Calculated properties

GGA-PBE gives hexagonal AuScSi [#187] an average volume per atom of 17.9 Å³ per atom. Measurements on AuScSi (P-6m2) find a volume of 17.42 Å³/atom (diffraction).